Computed values

DFT (r2SCAN) run on cubic NaTaO3 (Pm-3m) finished: computed band gap = 2.8 eV; vs measured: NaTaO3 (perovskite, Pnma): band gap 4.0 eV (approximate)
HSEsol+SOC run on orthorhombic C₆H₅I₂N (P2₁2₁2₁, #19), -1% isotropic strain within the (010) plane finished: computed band gap = 3.7 eV
WC run on YAgCuPb (F-43m) finished: volume = 20 Å³/atom
MACE-MPA-0 (machine-learned potential) run on trigonal Rb₂CuVCl₆ (P3̄m1, #164) (remark: without LO-TO splitting) finished: highest zone-center phonon frequency = 271 cm-1
DD-r²SCANH run on montroydite (mercury oxide) (Pnma, #62), under uniaxial strain of -2.4% in the [010] direction finished: computed band gap = 2.3 eV; vs measured: unstrained HgO (Pnma): band gap 2.2 eV (at an unstated temperature)
DFT (LDA) run on trigonal CaLa₂Se₃ (P3̄m1, #164) finished: density of states within about 0.2 eV of the Fermi level = 0.437 states/eV per atom
DFT (PBEsol) run on trigonal dimagnesium silicate (P3̄m1, #164), uniaxially strained by -2.25% along [11̄00], zero transverse strain finished: median energy of the optical transitions = 11.97 eV, energy relative to the unstrained cell = 3.514 meV/atom, uniaxial stress, positive in tension = -4.474 GPa
DFT (PBEsol) run on orthorhombic HfTa₂VO₈ (C222, #21), at 3 GPa finished: volume = 13 Å³/atom
M05-2X run on triclinic GaBiV₂O₈ (P1̄, #2) finished: computed smallest direct gap = 6.186 eV
hybrid DFT (HSE06) run on tetragonal PSO (I4/mmm, #139) (remark: doubtful: it includes the strain energy of another functional's geometry) finished: formation energy = 0.0 eV/atom
DFT (PBEsol) run on tetragonal Mn₂Au₃ (I4/mmm, #139), +1% isotropic strain within the (001) plane finished: strain normal to the (001) plane = -1.064 %
hybrid DFT (HSE06) run on cubic lanthanum indium oxide (Pm3̄m, #221) finished: computed smallest direct gap = 4.538 eV, median energy of the optical transitions = 8.423 eV
DFT (r2SCAN) run on tetragonal Ag₆PNbS₈ (P4̄m2, #115) finished: hole mass (harmonic mean over directions) = 0.872 m_e
LAK run on SnCd3STe3 (P3m1) finished: computed band gap = 0.3 eV
DFT (PBEsol) run on trigonal In₆P₃AsSb₂ (P3m1, #156) finished: formation energy = -0.1 eV/atom
DFT (r2SCAN) run on tetragonal Sr₂PtAuGa₁₂ (I4/mmm, #139), lattice fixed to that of Sr₂PtAuAl₁₂ finished: density of states within about 0.4 eV of the Fermi level = 0.277 states/eV per atom
SevenNet-l3i5 (machine-learned potential) run on Fe4IrIn5 (P4/mmm) (remark: doubtful: it relaxed to a cell whose proportions differ from the given one's by over 8%) finished: shear modulus (Hill average) = 20.47 GPa, Young's modulus (Hill average) = 58.36 GPa, elastic constant C11 = 130.6 GPa, elastic constant C12 = 129.6 GPa, elastic constant C13 = 125.2 GPa, elastic constant C33 = 169.2 GPa
RPA@r²SCAN run on tetragonal Ca₂HfO₄ (I4/mmm, #139) finished: formation energy = -3.4 eV/atom
MACE-MPA-0 (machine-learned potential) run on orthorhombic AlW₃ (Immm, #71) finished: volume = 16 Å³/atom
DFT (PBEsol) run on WN (Pnma) finished: elastic Debye temperature = 582.9 K
DFT (PBEsol) run on L12 Pt₃Ag, under uniaxial strain of +0.5% in the [110] direction finished: volume = 15 Å³/atom; vs measured: unstrained Pt3Ag (Pm-3m): volume 14.83 Å³/atom (diffraction)
r²SCAN+D3(BJ) run on monoclinic C₁₀H₈I₂N₂Pt (C2/c, #15), at 6 GPa finished: longest distance from N to its first shell of neighbours = 1.355 Å, change in volume = -19.72 %
TASK run on hexagonal Ti₆PtAl₂ (P6̄2m, #189) finished: computed band gap = 0.0 eV
PET-MAD-S 1.6+D3(BJ) (machine-learned potential) run on triclinic C₆H₅IN₂ (P1̄, #2) finished: formation energy = 0.0 eV/atom
DFT (PBEsol) run on monoclinic Ag₂ZnGa₂S₅ (Cm, #8) finished: mean electron effective mass = 0.12 m_e
DFT (PBEsol) run on tetragonal Pb₃CGe₂ (P4̄m2, #115) finished: density of states within about 0.4 eV of the Fermi level = 0.277 states/eV per atom
DFT (r2SCAN) run on cubic WCo₂ (Fd3̄m, #227), non-spin-polarized finished: density of states within about 0.2 eV of the Fermi level = 1.528 states/eV per atom
DFT (r2SCAN) run on orthorhombic PdNiCuSb (Pmmm, #47) finished: volume = 14 Å³/atom
hybrid DFT (HSE06) run on BaZrPbO5 (C2/c), -1% biaxial strain in the (100) plane finished: lattice constant a = 7.381 Å, lattice constant b = 9.901 Å, lattice constant c = 7.794 Å, density = 6.504 g/cm³, mean distance to the nearest neighbour = 2.111 Å, shortest distance from Pb to its first shell of neighbours = 2.038 Å
HSE06+D3(BJ) run on C6N6O3 (P21/c), at 4 GPa (remark: without LO-TO splitting) finished: highest zone-center phonon frequency = 2410 cm-1
hybrid DFT (HSE06) run on rhombohedral Bi₂Sn₃Sb₆ (R3m, #160), at 2 GPa finished: computed band gap = 0.0 eV
DD-RSH-CAM run on monoclinic C₈H₁₈As₂O₄ (C2/m, #12) finished: computed smallest direct gap = 7.861 eV